hybrid DFT (HSE06) run on Zn4SiTe6 (P-42m) finished: calculated min. direct gap = 1.59 eV
hybrid DFT (HSE06) run on GeI2 (R-3m) finished: calculated min. direct gap = 2.60 eV; vs expt.: GeI2 (P-3m1): band gap 2.59 eV (optical measurement)
HSE06+D3 run on CaIn2Se4 (#82) finished: calculated min. direct gap = 2.68 eV, theoretical density = 5.14 g/cm3, energy relative to competing phases = 80 meV/atom
hybrid DFT (HSE06) run on LiErO2 (I41/amd) (remark: 4f levels left out) finished: calculated min. direct gap = 6.04 eV